Simulation summary

Calculations on Sc2AuO2 [I4/mmm] with MACE-MPA-0 (machine-learned potential) (remark: doubtful: it relaxed to a cell whose proportions differ from the given one's by over 8%) yield a bulk modulus K of 75 GPa.
Calculations on 3R-NbSe2 [R3m] (-1% uniaxial strain along [11-20]) with r2SCAN+D3(BJ) yield a mean atomic volume of 21.9 Å³ per atom. As measured, unstrained NbSe2 (R3m) has a volume of 21.62 Å³/atom (diffraction).
Calculations on BaIr2BP [I4mm] with HISS yield a mean atomic volume of 18.4 Å³ per atom.
Calculations on rhombohedral Au1 Cu2 Pd1 [R3m, no. 160] with PBEsol yield a ΔH_f of -0.01 eV atom⁻¹.